Simulation summary

FeNiTe2 (P-3m1); LDA; mean atomic volume 17 Å³/atom
Na3Au (Fm-3m); WC; mean atomic volume 24 Å³/atom
HgZn3Te4 (Amm2), under uniaxial strain of -3% in the [010] direction; PET-MAD-S 1.6 (machine-learned potential); mean atomic volume 30 Å³/atom
NaBiS2 (I4_1/amd), under uniaxial strain of -1.2% in the [100] direction; LDA; mean atomic volume 22 Å³/atom
TiNF (F-43m); r²SCAN; mean atomic volume 10 Å³/atom
Ta5O12 (C2); GGA-PBE; mean atomic volume 17 Å³/atom
VSi (Cmmm); GGA-PBE; mean atomic volume 13 Å³/atom
Janus SnSSe, (0001) in-plane biaxial strain of -0.8%; PBE+D3(BJ); mean atomic volume 24 Å³/atom
HgSnN2 (R3m), under uniaxial strain of +2.4% in the [11-20] direction; revPBE; mean atomic volume 18 Å³/atom
ZrGeO4 (Pmn2_1); MACE-MPA-0+D3(BJ) (machine-learned potential); mean atomic volume 11 Å³/atom [experiment: ZrGeO4 (I41/a): volume = 10.41 Å³/atom (diffraction)]
Ti3Ag (Pm-3m), (001) in-plane biaxial strain of -1%; GGA-PBE; mean atomic volume 17 Å³/atom [experiment: unstrained Ti3Ag (P4/mmm): volume = 17.31 Å³/atom (diffraction)]
hcp Cu, (0001) in-plane biaxial strain of -0.8%; SevenNet-0 (machine-learned potential); mean atomic volume 12 Å³/atom [experiment: unstrained Cu (Fm-3m): volume = 11.81 Å³/atom (diffraction)]
Ta5W3 (Im-3m); GGA-PBE; mean atomic volume 17 Å³/atom
Sn3Si (P-4m2); PET-OMAD-S (machine-learned potential); mean atomic volume 31 Å³/atom
Nb3C2 (P63/mmc); r²SCAN; mean atomic volume 13 Å³/atom
Y2GaVO7 (Cm), -0.75% uniaxial strain along [010]; GGA-PBEsol; mean atomic volume 14 Å³/atom
Pb3SeTe2 (P-3m1); revTPSS; mean atomic volume 32 Å³/atom
Ba3Sn2 (P4_32_12), under uniaxial strain of +1% in the [001] direction; PET-MAD-S 1.6 (machine-learned potential); mean atomic volume 40 Å³/atom
Sr3Sb4 (Fdd2); GGA-PBEsol; mean atomic volume 34 Å³/atom
Co2NiSi6 (P-3m1), -1.5% biaxial strain in the (0001) plane; PET-OMAD-S (machine-learned potential); mean atomic volume 12 Å³/atom
Pd3Ni3Mn2N2 (P4mm); GGA-PBE; mean atomic volume 13 Å³/atom
NaLiNb2O6 (R3), under uniaxial strain of -1.6% in the [0001] direction; r²SCAN; mean atomic volume 11 Å³/atom
ZrSiO4 (Cmmm); MACE-MPA-0 (machine-learned potential); mean atomic volume 11 Å³/atom [experiment: ZrSiO4 (I41/amd): volume = 10.97 Å³/atom (diffraction)]
rock-salt TaC (Fm-3m), -2.4% biaxial strain in the (001) plane; GGA-PBE; mean atomic volume 11 Å³/atom [experiment: unstrained TaC (Fm-3m): volume = 11.04 Å³/atom (diffraction)]
Cd3Se2Te (P3m1), under uniaxial strain of +0.75% in the [0001] direction; PET-MAD-S 1.6 (machine-learned potential); mean atomic volume 31 Å³/atom
Ba3Al2Sn2 (Immm); r²SCAN; mean atomic volume 36 Å³/atom [experiment: volume = 35.41 Å³/atom (diffraction)]
Na2SbNbO6 (P4/mmm); GGA-PBE; mean atomic volume 12 Å³/atom
NaAgO (I4/mmm); GGA-PBE; mean atomic volume 18 Å³/atom [experiment: volume = 17.43 Å³/atom (diffraction)]
YScTa2O8 (P2), under uniaxial strain of -1.6% in the [010] direction; GGA-PBEsol; mean atomic volume 12 Å³/atom
ahrensite (Fe2SiO4); PET-OMat-S (machine-learned potential); mean atomic volume 10 Å³/atom [experiment: volume = 9.98 Å³/atom (293 K, diffraction)]
tetragonal BaTiO3; GGA-PBEsol; mean atomic volume 13 Å³/atom [experiment: volume = 12.86 Å³/atom (diffraction)]
L10 AgAu (P4/mmm), -1% uniaxial strain along [100]; GGA-PBEsol; mean atomic volume 17 Å³/atom